{"compound": "brucite-type H2CdO2", "system": "ε_biax = +2% in the (0001) plane, all other strains zero", "method": "PBE+D3(BJ)", "remark": "doubtful", "shortest O–neighbor distance in the first coordination shell [Å]": 0.969, "longest O–X distance (X = first-shell neighbor) [Å]": 0.969}
{"compound": "ZnBr2", "space_group": "R-3m", "method": "vdW-DF", "volume per atom [A^3/atom]": 27.1, "experimental value": "ZnBr2 (I41/acd): volume = 29.42 Å³/atom (diffraction)"}
{"compound": "diamond cubic Sn", "system": "+3% (001) biaxial strain", "method": "LDA (VWN)", "D(E) averaged from about 0.2 eV below to about 0.2 eV above E_F [states/eV per atom]": 0.119}
{"compound": "3R-AlCuO2", "system": "-3% (0001) biaxial strain", "method": "rSCAN", "computed E_g^dir [eV]": 2.826}
{"compound": "fluorite-type In2Au", "system": "ε_biax = +1.6% in the (001) plane, all other strains zero", "method": "PBE+D3", "D(E) averaged from about 0.2 eV below to about 0.2 eV above E_F [states/eV per atom]": 0.350, "average band velocity magnitude at E_F [10⁵ m/s]": 11.61, "total energy per atom referenced to zero strain [meV per atom]": 4.104, "avg. in-plane stress (+ = tension) [GPa]": 1.932}
{"compound": "TeO3", "space_group": "R-3c, rhombohedral", "method": "PBEsol", "volume per atom [A^3/atom]": 11.7, "experimental value": "volume = 11.35 Å³/atom (diffraction)"}
{"compound": "SnSrGe", "space_group": "P-6m2, hexagonal", "system": "in the SrAlGe lattice", "method": "PBEsol", "bulk resistivity × MFP, basal plane [10⁻¹⁶ Ω m²]": 9.627, "product of resistivity and electron mean free path along the c direction [10⁻¹⁶ Ω m²]": 30.63}
{"compound": "Ti2RuCu", "space_group": "P4/mmm", "method": "PBEsol", "Debye characteristic temperature from elastic data [K]": 408.6}